DFT results

Formula & Space group & System & experimental value & Functional & Remark & Mean atomic volume [Å³/atom] \\
\hline
AgBiO3 & C2/m & - & AgBiO3 (R-3): volume 14.81 Å³/atom (diffraction) & DFT (PBEsol) & - & 15.1 \\
B2 CoGa & Pm-3m & at 9 GPa & CoGa (Pm-3m) at ambient pressure: volume 11.98 Å³/atom (diffraction) & r2SCAN meta-GGA & - & 11.0 \\
KLiCu2Br4 & I222 & - & - & optB88-vdW & - & 27.2 \\
MgPb₄S₅ & R3̄m, No. 166 & - & - & HSE06 hybrid DFT & - & 24.7 \\
Al2S2Se & I41md & - & - & optB88-vdW & - & 24.3 \\
rutile (titanium dioxide) & - & - & volume 10.41 Å³/atom (diffraction) & Buckingham (force field) & - & 10.1 \\
Tl₂Li₃Br₅ & C2/m, No. 12 & -0.5% biaxial strain in the (001) plane & - & optB88-vdW & - & 27.5 \\
CuTi₂ZrN & P4/mmm, No. 123 & - & - & HSEsol+SOC & - & 14.2 \\
CdMgO₂ & R3m, No. 160 & - & - & PET-OMat-S (machine-learned potential) & - & 14.5 \\
Ga₅In₃P₂As₆ & R3m, No. 160 & at 3 GPa & - & r2SCAN meta-GGA & - & 23.2 \\
SnCa₆O₈ & Fm3̄m, No. 225 & at 1.5 GPa & - & DFT-LDA & - & 13.6 \\
PtRuMoTa & Pmmm, No. 47 & - & - & BEEF-vdW & - & 15.7 \\
Cu₂LiSi & Fm3̄m, No. 225 & at 5 GPa & Cu2LiSi (Fm-3m) at ambient pressure: volume 12.04 Å³/atom (diffraction) & DFT-LDA & - & 10.7 \\
TaAgAl & P4/nmm & - & - & optB86b-vdW & - & 17.1 \\
GaMn & P2₁3, No. 198 & - & - & HISS & doubtful & 17.3 \\
SnHfZn₂O₆ & R3, No. 146 & - & - & r2SCAN meta-GGA & - & 11.5 \\
Mg₂Ca₂AsSe₂Cl & Imm2, No. 44 & - & - & r2SCAN+rVV10 & - & 23.3 \\
V3TiC4 & Cmmm & - & - & r2SCAN meta-GGA & - & 9.2 \\
Hg₃MgS₂Se₂ & R3m, No. 160 & - & - & WC & - & 27.1 \\
Ni2Si3 & P63/mmc & - & - & DFT (PBEsol) & - & 12.8 \\
BeRbK₃Sb₂ & R3m, No. 160 & - & - & SevenNet-l3i5+D3(BJ) (machine-learned potential) & - & 40.5 \\
Li₂Rb₂TeSe & Imma, No. 74 & - & - & r2SCAN meta-GGA & - & 29.7 \\
AgIn2 & Fm-3m & - & AgIn2 (I4/mcm): volume 22.17 Å³/atom (diffraction) & DFT (PBEsol) & - & 23.6 \\
TaGaBa₂O₆ & Fm3̄m, No. 225 & - & - & B1WC & - & 12.8 \\